Computed values

formula  space group  system  functional  remark  result  experiment
monoclinic ordered HgS<sub>0.75</sub>Se<sub>0.25</sub>  Pm, no. 6  -  rVV10  doubtful: it includes the strain energy of another functional's geometry  ΔE<sub>f</sub> -0.14 eV/atom  -
monoclinic ordered W<sub>0.5</sub>Mo<sub>0.5</sub>S<sub>0.5</sub>Se<sub>1.5</sub>  Cm, no. 8  -2.4% biaxial strain in the (100) plane, other dimensions held  PBE+D3(BJ)  -  nearest-neighbor distance averaged over all atoms 2.471 Å; d<sub>min</sub>(Mo–first shell) 2.393 Å; longest Mo–X distance (X = first-shell neighbor) 2.519 Å  -
WMoAl10  P312  +2.25% shear strain between [11-20] and [1-100]  EAM (force field)  -  ΔE vs. the undeformed cell 0.620 meV/atom; τ 0.528 GPa  -
orthorhombic CuAuTe  Cmcm, no. 63  -  TPSS  -  electronic density of states near the Fermi level (within about 0.2 eV) 0.211 states/eV per atom  -
orthorhombic TiTaO<sub>4</sub>  Pmn2<sub>1</sub>, no. 31  -  DFT (PBEsol)  -  net spin moment 0.08 μ_B/atom  -
hexagonal CsVBr<sub>3</sub>  P6<sub>3</sub>/mmc, no. 194  +4.5% biaxial strain in the (10-10) plane  DFT (LDA)  not the ground state  calculated energy gap 0.19 eV  -
orthorhombic Pb<sub>3</sub>HfNb<sub>2</sub>O<sub>9</sub>  Cmmm, no. 65  +1% biaxial strain in the (100) plane  PET-MAD-S 1.6 (machine-learned potential)  -  ΔE vs. the undeformed cell 2.589 meV/atom; average in-plane stress (tensile positive) 2.950 GPa  -
monoclinic ordered BaSi<sub>0.5</sub>Ge<sub>0.5</sub>F<sub>6</sub>  C2/m, no. 12  -  DFT (PBEsol)  -  mean Si-site bond distance (CN = 6) 1.715 Å  -
tetragonal CsPb<sub>2</sub>Cl<sub>5</sub>  -  on the lattice of CsPb2Br5  DFT (LDA)  -  harmonic average of the effective mass of holes over crystal directions 2.288 m_0  -
orthorhombic Ga<sub>2</sub>AlAs<sub>3</sub>  Imm2, no. 44  +2% biaxial strain in the (001) plane  DFT (PBEsol)  without LO-TO splitting  highest optical phonon frequency at Γ 343 1/cm  -
rhombohedral ordered NaCl<sub>0.5</sub>I<sub>0.5</sub>  R-3m, no. 166  -  MACE-MPA-0 (machine-learned potential)  without LO-TO splitting  highest optical phonon frequency at Γ 188 1/cm  -
rhombohedral ordered W<sub>0.2</sub>Mo<sub>0.8</sub>  R-3m, no. 166  -  DFT (LDA)  -  calculated energy gap 0.00 eV  -
rhombohedral ordered Sn<sub>0.1</sub>Si<sub>0.4</sub>Ge<sub>0.5</sub>  R3m, no. 160  -1% biaxial strain in the (0001) plane  GFN1-xTB (tight binding)  -  V/N 23.7 Å³/atom  -
Pb8SeTe7  C2/m  -0.8% uniaxial strain along [010]  DFT (PBE)  -  lattice constant a 30.33 Å; lattice parameter b 4.577 Å; c 8.006 Å; calculated density 7.885 g/cm^3; nearest-neighbor distance averaged over all atoms 3.231 Å; d<sub>min</sub>(Pb–first shell) 3.156 Å  -
orthorhombic ordered Sn<sub>0.3</sub>Ge<sub>0.3</sub>Si<sub>0.4</sub>  Imm2, no. 44  +0.75% biaxial strain in the (001) plane  DFT (PBE)  -  electronic density of states near the Fermi level (within about 0.2 eV) 0.081 states/eV per atom; ΔE vs. the undeformed cell 0.823 meV/atom; average in-plane stress (tensile positive) 0.764 GPa  -
hexagonal VTaSe<sub>4</sub>  P-6m2, no. 187  -1% biaxial strain in the (0001) plane  PBE+D3(BJ)  -  net spin moment 0.17 μ_B/atom  -
antiperovskite Ca<sub>3</sub>SnO  Pm-3m, no. 221  +1.5% uniaxial strain along [001]  r2SCAN+rVV10  doubtful: the gap is so narrow that the bands may be crossed or inverted  calculated lowest direct bandgap 0.023 eV  -
tetragonal ordered Ga<sub>0.5</sub>Al<sub>0.5</sub>Sb<sub>0.25</sub>As<sub>0.75</sub>  P-4m2, no. 115  -  rev-vdW-DF2  without LO-TO splitting  highest optical phonon frequency at Γ 361 1/cm  -
monoclinic ordered Cd<sub>0.25</sub>Zn<sub>0.75</sub>Te  Cm, no. 8  at 12 GPa  DFT (PBE)  -  harmonic average of the effective mass of holes over crystal directions 0.207 m_0  -
trigonal Sn<sub>2</sub>GeGa<sub>5</sub>  P3m1, no. 156  -  DFT (r2SCAN)  doubtful: two programs disagree under PBEsol  mean Ga-site bond distance (CN = 4) 2.632 Å  -
orthorhombic La<sub>2</sub>CdGe  Amm2, no. 38  -  DFT (PBE)  -  V/N 29.6 Å³/atom  -
trigonal Bi<sub>2</sub>SbTe<sub>3</sub>  P3m1, no. 156  -  DFT (LDA)  -  lowest optical-branch frequency at the BZ center (negative for an imaginary mode) 20.44 1/cm  -
trigonal Cs<sub>4</sub>Au<sub>6</sub>S<sub>5</sub>  P31m, no. 157  -1% uniaxial strain along [11-20]  DFT (PBEsol)  -  calculated energy gap 2.22 eV  -
In2NAs  R3m  -1% uniaxial strain along [0001]  DFT (PBEsol)  -  electronic density of states near the Fermi level (within about 0.2 eV) 0.145 states/eV per atom; ΔE vs. the undeformed cell 0.826 meV/atom; uniaxial stress (tension positive) -1.216 GPa  -
orthorhombic VSnS<sub>4</sub>  Cmmm, no. 65  -  rSCAN  doubtful: it includes the strain energy of another functional's geometry  ΔE<sub>f</sub> -0.59 eV/atom  -
orthorhombic ordered Si<sub>0.5</sub>Ge<sub>0.5</sub>  Imm2, no. 44  -0.5% biaxial strain in the (001) plane  Tersoff (force field)  -  ΔE vs. the undeformed cell 0.621 meV/atom; average in-plane stress (tensile positive) -0.884 GPa  -
monoclinic ZnSiSe<sub>3</sub>  Cm, no. 8  at 1 GPa  rVV10  -  longest Si–X distance (X = first-shell neighbor) 2.531 Å; change in cell volume -3.749 %  -
monoclinic Pt<sub>7</sub>NiGeSi<sub>7</sub>  Pm, no. 6  -1.2% uniaxial strain along [010]  DFT (PBE)  -  electronic density of states near the Fermi level (within about 0.4 eV) 0.283 states/eV per atom; ΔE vs. the undeformed cell 1.005 meV/atom; uniaxial stress (tension positive) -1.609 GPa  -
cubic Sc<sub>3</sub>BSn  Pm-3m, no. 221  on the lattice of Sc3BPb  DFT (PBEsol)  -  lowest optical-branch frequency at the BZ center (negative for an imaginary mode) 122.8 1/cm  -
α-PbO2-type SnO2  Pbcn  +1% biaxial strain in the (010) plane  HSE06@PBE  -  calculated energy gap 2.84 eV  SnO2 (Pbcn): band gap = 3.74 eV (film, optical transmission)
hexagonal ordered InSe<sub>0.5</sub>S<sub>0.5</sub>  P-6m2, no. 187  -  PBE+D3(BJ)  -  ΔE<sub>f</sub> -0.53 eV/atom  -
AlTaO4  I41md  -  DFT (PBEsol)  -  ε<sub>s</sub> 29.8  -